Calculated properties

formula & space group & system & method & remark & result & measured \\
\hline
C$_{12}$H$_{10}$Cl$_{2}$HgN$_{2}$O$_{4}$ & P-1 & pressure: 1 GPa & rVV10 & doubtful & harmonic average of the effective mass of holes over crystal directions 2.025 m₀ & - \\
C$_{2}$H$_{4}$O$_{2}$SSe & Pc & pressure: 6 GPa & r2SCAN+D3(BJ) & - & cell length a 5.168 Å; cell length b 5.063 Å; c-axis length 8.148 Å; mass per unit volume 3.011 g/cm^3; ⟨d$_{NN}$⟩ 1.278 Å; minimum first-shell coordination distance d$_{min}$ of O 1.446 Å & C2H4O2SSe (Pc): a = 5.62, b = 5.429 Å (single crystal, 173 K, single-crystal X-ray diffraction, on the paper's own axes) \\
Ga$_{4}$Al$_{3}$P$_{6}$As & R3m & +0.5% isotropic strain within the (10-10) plane & DFT (PBEsol) & - & volume 21 A^3/atom & - \\
Nb$_{3}$Mo$_{5}$ & P4/mmm & - & hybrid DFT (HSE06) & - & computed bandgap energy 0.0 eV & - \\
Sr$_{2}$HfNbSe$_{6}$ & P4/mmm & - & DFT (PBEsol) & - & optical reflectance for 589 nm light 37.99 %; index of refraction at 589 nm 2.216; extinction coefficient κ (λ = 589 nm) 1.988; index of refraction at 193 nm 1.811; extinction coefficient κ (λ = 193 nm) 1.473 & - \\
C$_{10}$H$_{4}$Br$_{2}$N$_{4}$S$_{4}$ & P2$_{1}$/c & - & DFT-LDA & - & computed smallest valence-to-conduction band gap at the same k-point 1.148 eV & - \\
YAlCO & R-3m & - & LAK & - & volume 14 A^3/atom & - \\
Cu2ZnGeSe4 & I-4 & - & DFT (r2SCAN) & - & volume 22 A^3/atom & Cu2ZnGeSe4 (I-42m): volume = 21.73 Å³/atom (diffraction) \\
Ca3Mg6BiSb2As3 & P31m & - & PET-MAD-S 1.6 (machine-learned potential) & - & E$_{form}$ -1.0 eV atom⁻¹ & - \\
Os$_{4}$IrCoSi$_{2}$ & P-4m2 & - & DFT (PBEsol) & - & C$_{33}$ 491.1 GPa; C$_{44}$ 140.9 GPa; VRH Poisson's ratio 0.348; longitudinal sound velocity v$_{l}$ (polycrystalline) 5.404 km/s; shear sound speed (polycrystalline) 2.609 km/s; θ$_{D}$ from elastic constants 370.7 K & - \\
Y$_{4}$CuO$_{7}$ & C2/m & - & r2SCAN+rVV10 & - & E$_{form}$ -3.4 eV atom⁻¹ & - \\
WMo$_{3}$S$_{2}$Se$_{6}$ & P3m1 & - & HSE06+D3(BJ) & - & computed smallest valence-to-conduction band gap at the same k-point 1.391 eV; median optical excitation energy 4.460 eV & - \\
Hf$_{2}$ZnAl & Pmmm & - & hybrid DFT (HSE06) & - & compression modulus 110 GPa & - \\
LuTlSe$_{2}$ & R-3m & - & DFT-LDA & - & volume 26 A^3/atom & - \\
InMnVBr6 & P312 & - & DFT (PBEsol) & - & DOS within ~0.2 eV of E$_{F}$ 0.627 states/eV per atom; DOS spin polarization near E$_{F}$ 99.95 %; max. atomic spin moment m$_{s}$ 4.181 μB & - \\
ordered AlP$_{0.625}$As$_{0.375}$ & Amm2 & in the Al$_{8}$P$_{5}$Sb$_{3}$ lattice & hybrid DFT (HSE06) & - & ⟨d$_{NN}$⟩ 2.469 Å; mean As-site bond distance (CN = 4) 2.517 Å & - \\
CuTiNS & R-3m & - & DFT (PBEsol) & - & volume 12 A^3/atom & - \\
InAlB$_{2}$N$_{4}$ & I-42m & - & DFT (r2SCAN) & - & volume 9 A^3/atom & - \\
Pt$_{3}$Ag$_{7}$ & C2/m & +1.5% isotropic strain within the (001) plane & EAM (force field) & - & volume 16 A^3/atom & - \\
Cs$_{2}$NaFeBr$_{6}$ & Fm-3m & - & PET-OMat-S (machine-learned potential) & not the ground state & VRH shear modulus G 7.70 GPa; isotropic Young's modulus in the Voigt–Reuss–Hill (VRH) scheme 20.23 GPa; C$_{11}$ 28.94 GPa; C$_{12}$ 12.73 GPa; C$_{44}$ 7.44 GPa; VRH Poisson's ratio 0.314 & - \\
ZrMo$_{2}$O$_{8}$ & P-3m1 & [1-100] axis strained uniaxially by +2% & DD-RSH-CAM & - & computed smallest valence-to-conduction band gap at the same k-point 6.225 eV & - \\
ZrS$_{3}$ & P2$_{1}$/m & strained +6.75% in shear between [001] and [010] & rev-vdW-DF2 & - & E$_{strained}$ − E$_{unstrained}$ 5.709 meV/atom; τ 1.223 GPa & - \\
CsScTe$_{2}$ & P6$_{3}$/mmc & - & DFT (r2SCAN) & - & conduction-band effective mass 0.61 m₀ & - \\
Co$_{3}$Ni & P6$_{3}$/mmc & [1-100] axis strained uniaxially by -2.4% & optB88-vdW & - & magnetic moment per atom 1.3 μB/atom & - \\